crystal & space group & system & theory & remark & result & experimental value \\
\hline
B2 rhodium aluminide & Pm-3m & (110) biaxial strain, ε$_∥$ = -3%, ε$_⊥$ = 0 & CHGNet 0.3.0 (machine-learned potential) & - & E(ε) − E(0) 31.93 meV per atom; mean biaxial stress (tension positive) -14.38 GPa & - \\
tetragonal YTi$_2$N$_3$ & I4/mmm & at 3 gigapascals & PBEsol & without LO-TO splitting & ω$_{max}$(Γ) 616 1/cm & - \\
tetragonal BaAuSi$_2$Ge & I4mm & - & HSE06 & - & density of states within about 0.2 eV of the Fermi energy 0.181 states/eV per atom; isotropic shear modulus μ (Hill approximation) 51.49 GPa; Young's modulus (Voigt–Reuss–Hill average) 125.0 GPa; second-order elastic constant C$_{11}$ 147.1 GPa; second-order elastic constant C$_{12}$ 46.27 GPa; second-order elastic constant C$_{13}$ 38.24 GPa & - \\
TiPd2Cd & P4/mmm & - & PET-OMAD-S (machine-learned potential) & - & mean atomic volume 16.1 Å3/atom & - \\
orthorhombic Ba$_2$Cd$_6$BiSb & Amm2 & at the lattice parameters of Ba$_2$In$_6$BiSb & PET-OMat-S (machine-learned potential) & - & lowest zone-center optical phonon frequency (negative if imaginary) 17.55 1/cm & - \\
tetragonal CaIr$_2$SiP & I4mm & at the lattice parameters of CaCo$_2$SiP & r2SCAN & - & phonon contribution to the basal-plane electrical resistivity at 300 K 20.45 uOhm cm; c-axis electron-phonon resistivity at 300 K 10.17 uOhm cm; EPC constant λ 0.359; electron mean free path (EMFP) at 300 K 11.51 nm & - \\
Be4Se3O & P-43m & -2% uniaxial strain along [110] & PBEsol & - & static k value 9.6 & - \\
Ni2PdIn & P4/mmm & on the lattice of Ni2AuIn & OFR2 & - & net magnetization 0.16 μ_B/atom & - \\
tetragonal Fr$_2$MnI$_2$Cl$_4$ & I4/mmm & biaxial ε$_∥$ = -1%, (001) plane & r2SCAN+rVV10 & - & maximum local spin moment 3.489 μ_B; E(ε) − E(0) 0.901 meV per atom; mean biaxial stress (tension positive) -0.451 GPa & - \\
InAlPAs & R3m & - & DSH & - & theoretical smallest valence-to-conduction band gap at the same k-point 2.122 eV & - \\
tetragonal Sr$_3$Ga$_2$Se$_6$ & I4/mmm & - & r2SCAN & - & theoretical band gap 0.00 eV & - \\
Ga3AlNAs3 & Amm2 & - & BEEF-vdW & - & ΔE$_f$ -0.18 eV/atom & - \\
monoclinic CsAgAsCl$_6$ & C2 & uniaxial [001] strain of +0.5% & SCAN+rVV10 & - & theoretical band gap 0.00 eV & - \\
NaBa2AgBr6 & R3 & at 0.5 GPa & DD-r2SCANH & - & theoretical band gap 5.88 eV & - \\
tetragonal Mn$_2$Pt$_3$ & I4/mmm & - & r2SCAN & not the ground state & density of states within about 0.2 eV of the Fermi energy 0.373 states/eV per atom; spin polarization near E$_F$ 9.87 %; isotropic shear modulus μ (Hill approximation) 74.75 GPa; Young's modulus (Voigt–Reuss–Hill average) 198.4 GPa; second-order elastic constant C$_{11}$ 306.0 GPa; second-order elastic constant C$_{12}$ 108.3 GPa & - \\
rhombohedral V$_6$WO$_{12}$ & R-3 & - & PET-OMat-S (machine-learned potential) & without LO-TO splitting & ω$_{max}$(Γ) 785 1/cm & - \\
MgZn4SSe4 & R3m & at 3 GPa & r2SCAN & without LO-TO splitting & ω$_{max}$(Γ) 359 1/cm & - \\
rhombohedral GaS (gallium monosulfide) & R3m & biaxial ε$_∥$ = +3%, (0001) plane & PET-OMat-S+D3(BJ) (machine-learned potential) & - & mean atomic volume 22.4 Å3/atom & unstrained GaS (P63/mmc): volume = 21.57 Å³/atom (diffraction) \\
orthorhombic SrYGa$_2$ & Amm2 & - & PBEsol & - & ΔE$_f$ -0.48 eV/atom & - \\
orthorhombic Pb$_4$SnS$_3$Se$_2$ & Imm2 & - & PBEsol & - & unit-cell parameter a 4.205 Å; cell length b 5.964 Å; cell parameter along the c axis 21.06 Å; density 7.558 g cm⁻³; mean nearest-neighbour distance 2.942 Å & - \\
MnMo2Al3 & Cmmm & - & MS1 & not the ground state & net magnetization 0.00 μ_B/atom & - \\
orthorhombic Ni$_5$Pb & Cmmm & - & rev-vdW-DF2 & - & net magnetization 0.08 μ_B/atom & - \\
orthorhombic Rb$_2$PdSe$_2$ & Immm & - & r2SCAN & - & unit-cell parameter a 3.807 Å; cell length b 7.664 Å; cell parameter along the c axis 10.15 Å; density 4.883 g cm⁻³; mean nearest-neighbour distance 2.904 Å; mean bond length at the Se site for 2-fold coordination 2.506 Å & - \\
TiZrSn2Sb2 & P4mm & - & r2SCAN+D3(BJ)-ATM & - & mean atomic volume 22.6 Å3/atom & - \\